First-principles data

Compound & Space group & System & Method & Result & experiment \\
\hline
B2 VRu & Pm-3m, no. 221 & pressure: 8 GPa & vdW-DF-cx & volume 12.9 Å³ per atom & VRu (Pm-3m) at ambient pressure: volume = 13.37 Å³/atom (diffraction) \\
NbN & Fm-3m, no. 225 & pressure: 1.5 GPa & DFT-PBEsol & mean Fermi velocity 9.051 10⁵ m/s; enthalpy relative to the P63/mmc structure -22.25 meV/atom & - \\
C14 YOs2 & P6_3/mmc, no. 194 & +1.2% biaxial strain parallel to (0001) & DFT-r2SCAN & calculated band gap 0.00 eV & unstrained YOs2 (P63/mmc): band gap = 0 eV (a metal, no gap) \\
SrBiSbB2O7 & R3, no. 146 & - & SCAN & calculated smallest direct gap 3.153 eV & - \\
CuAs2O4 & P4_2/mbc, no. 135 & +1.5% biaxial strain parallel to (110) & PET-OMat-S+D3(BJ) (machine-learned potential) & volume 15.4 Å³ per atom & unstrained CuAs2O4 (P42/mbc): volume = 14.69 Å³/atom (diffraction) \\
BaTiP2 & Cmcm, no. 63 & in the BaTiAs2 lattice & HSE12 & calculated band gap 0.00 eV & - \\
In2SnF6 & C2/m, no. 12 & - & DFT-PBEsol & volume 18.1 Å³ per atom & - \\
PdPtAu7 & P-31m, no. 162 & - & DFT-r2SCAN & volume 17.0 Å³ per atom & - \\